Computed values

Within PBEsol+DMFT, orthorhombic RuNi3Mn2Sc2 (Fmmm) is found to have a largest lasting moment of a d shell in the paramagnet of 3.617 μB and a largest instantaneous moment of a d shell of 3.759 μB.
Within SevenNet-0 (machine-learned potential), orthorhombic CaO3 (Aea2) (+1.5% (001) biaxial strain, out-of-plane dimension fixed) is found to have an energy relative to the unstrained cell of 2.953 meV/atom and a mean in-plane stress, positive in tension of 2.386 GPa.
Within r²SCAN, Zn3HgSSe2Te (Pmm2) is found to have a hole mass (harmonic mean over directions) of 0.218 m_e, a highest zone-centre vibration of the computed cell of 307.1 cm⁻¹ and an energy of mixing from Hg4SSe2Te and Zn4SSe2Te in the Pmm2 structure of 13.06 meV/atom.
Within r²SCAN, β-beryllium oxide (uniaxial strain ε = +1% along [110]) is found to have a volume of 7 Å³/atom. Experiment gives unstrained BeO (P42/mnm) a volume of 6.97 Å³/atom (diffraction).
Within PBEsol, tetragonal Zr2HfYN (P4/mmm) (same cell size and shape as ScHfZr2N) is found to have a density of states within about 0.2 eV of the Fermi level of 0.917 states/eV per atom, a Drude plasma energy (mean over directions) of 4.462 eV, a Drude plasma energy (in the basal plane) of 4.588 eV, a Drude plasma energy (along c) of 4.196 eV, a resistivity times mean free path, ρλ (mean over directions) of 9.920 10⁻¹⁶ Ω m² and a resistivity times mean free path, ρλ (in the basal plane) of 9.416 10⁻¹⁶ Ω m².
rhombohedral silicon phosphide (R-3m) ((0001) plane strained biaxially by +1%) was studied in BLYP+D3, where its volume equals 22 Å³/atom. In the lab, unstrained SiP (Cmc21) shows a volume of 20.64 Å³/atom (293 K, diffraction).
Within HSE12s, hexagonal Cr3N (P6_322) (-4.5% (0001) biaxial strain, out-of-plane dimension fixed) is found to have a lowest optical phonon at the zone centre (negative if imaginary) of 115.6 cm⁻¹.
tetragonal Ga6AuLa (P4/mmm) ((100) plane strained biaxially by +1%) was studied in HSE06, where its volume equals 20 Å³/atom.
Within optB86b-vdW, TiRh2Zn (Pmmm) is found to have a calculated band gap of 0.0 eV.
Within r²SCAN, monoclinic zinc metavanadate (C2) is found to have a calculated band gap of 3.0 eV. In the lab, ZnV2O6 (C2/m) shows a band gap of 2.09 eV (powder, diffuse reflectance).
tetragonal ordered Cd0.5Zn0.5Sc (P4/mmm) was studied in r2SCAN+SOC, where its density of states within about 0.4 eV of the Fermi level equals 0.749 states/eV per atom.
Within r2SCAN+rVV10, rhombohedral AuCo3FeTi (R3m) (remark: doubtful) is found to have a volume of 13 Å³/atom.